[DFT-HSE06] cubic BaSnO3 (Pm-3m), temperature: 300, grain: 20: lattice thermal conductivity in its best direction at 300 K by the Boltzmann equation in HSE06 = 7.97 W/(m K), mean lattice thermal conductivity with one isotope of each element at 300 K by the Boltzmann equation in HSE06 = 8.05 W/(m K), share of the heat-carrying phonons' scattering that is by four-phonon collisions at 300 K by the Boltzmann equation in HSE06 = 13.8 %, free path beyond which half of the heat is carried at 300 K by the Boltzmann equation in HSE06 = 12.0 nm, lattice thermal conductivity along a at 300 K by the Boltzmann equation in HSE06 = 7.97 W/(m K), lattice thermal conductivity along b at 300 K by the Boltzmann equation in HSE06 = 7.97 W/(m K) [experiment: thermal conductivity = 13.2 W/(m K) (single crystal, 300 K, 3-omega)]